V3PdCu3Mg (space group P4mm, #99)
functional: PBE
remark: doubtful: the average over energy may be far from the value at the Fermi level itself, and can even change the other way
average DOS within approximately ±0.2 eV of the Fermi level: 0.603 states/eV per atom

ordered MgTe0.75S0.25 (space group Cm, #8)
functional: r2SCAN
E_f: -1.17 eV/atom

Ca2ZrPbO6 (space group P4/mmm, #123)
functional: PBEsol
CBM effective mass: 0.24 m₀

RbLiFeO2 (space group C2/m, #12)
functional: r2SCAN
total magnetic moment per atom: 0.00 μB/atom

AuMn (space group Pm-3m)
functional: SCAN
remark: not the ground state
average DOS within approximately ±0.2 eV of the Fermi level: 0.400 states/eV per atom
average electron speed at the Fermi level: 9.557 10⁵ m/s
DOS spin polarization near EF: -30.99 %
highest spin moment of any atom: 4.026 μ_B
lab value: AuMn (phase not stated): ordered moment = 4.6 μB (for Mn, neutron diffraction)

ordered Ge0.25Si0.75 (space group Pmn21, #31)
functional: PBEsol
V/N: 20.6 Å³ per atom

LiNbO2 (space group P63/mmc), -0.5% biaxial strain in the (0001) plane
functional: PBE
lowest zone-centre optic mode frequency (negative when imaginary): 66.03 cm⁻¹
⟨ε∞⟩: 8.559
long-wavelength refractive index n∞ averaged over polarisation directions: 2.926

Zn6As3BrCl2 (space group P31m, #157), using the Zn6P3BrCl2 cell parameters
functional: HSE03
calculated band-gap energy: 0.00 eV

HfGeSi2O8 (space group I-4m2, #119)
functional: PBE
lowest zone-centre optic mode frequency (negative when imaginary): -78.06 cm⁻¹

ordered W0.75Mo0.25Se2 (space group Pm, #6)
functional: PBE+D3(BJ)
mean distance between the selenium site and the 3 closest atoms: 2.566 Å

wurtzite CdS (space group P63mc)
functional: CHGNet 0.3.0+D3(BJ) (machine-learned potential)
lowest zone-centre optic mode frequency (negative when imaginary): 64.01 cm⁻¹

Al2NP (space group P3m1)
functional: PBEsol
remark: without LO-TO splitting
ω_max(Γ): 639 cm⁻¹

InGaAl4N6 (space group Cm, #8)
functional: LDA
calculated band-gap energy: 2.40 eV

W2MoSi6 (space group I4/mmm)
functional: r2SCAN
length of lattice vector a: 3.211 Å
c: 23.42 Å
crystallographic density Dx: 8.694 g/cm3
average nearest-neighbor distance: 2.587 Å

GeBiSbTe4, isolated sheet
functional: PBE
electron affinity χ: 4.18 eV

Sc2GeSiO7 (space group C2/m, #12), ordered, space group C2/m, 100% unlike pairs
functional: PBEsol
E_f: -2.95 eV/atom

HfZr3Mo2N6 (space group P-3m1, #164), (11-20) plane strained biaxially by -1%
functional: PBEsol
V/N: 11.1 Å³ per atom

SbInSeTe2 (space group R3m), on the lattice of SbGaSeTe2
functional: LDA
average DOS within approximately ±0.2 eV of the Fermi level: 0.134 states/eV per atom

Sc2In2AlN5 (space group R3m, #160), -0.75% [0001] uniaxial strain
functional: PBEsol
length of lattice vector a: 3.168 Å
c: 38.38 Å
crystallographic density Dx: 6.220 g/cm3
average nearest-neighbor distance: 2.211 Å
minimum distance from In to its nearest neighbors: 2.277 Å
distance from indium to the furthest atom in its first coordination sphere: 2.316 Å

GeS, sheet
functional: PBEsol
average nearest-neighbor distance: 2.379 Å
z_max − z_min of the atomic positions: 2.411 Å
length of lattice vector a: 3.748 Å
lattice constant b: 3.991 Å
mean distance between the sulfur site and the 3 closest atoms: 2.470 Å

Cr3Si-type V3Pt
functional: PBE
average DOS within approximately ±0.2 eV of the Fermi level: 1.386 states/eV per atom

MnP-type IrSi (space group Pnma, #62)
functional: PBE
E_f: -0.68 eV/atom
lab value: formation enthalpy = -128 kJ/mol, or -0.661 eV/atom (298 K)

ordered NiGe0.25Si0.75 (space group P21, #4)
functional: MACE-MPA-0 (machine-learned potential)
E_f: -0.46 eV/atom

t-HfO2, (001) plane strained biaxially by +1.5%
functional: HSE06@PBE
calculated direct band gap: 6.394 eV
lab value: unstrained HfO2 (monoclinic, P21/c): smallest direct gap = 5.61 eV (powder, 300 K, diffuse reflectance)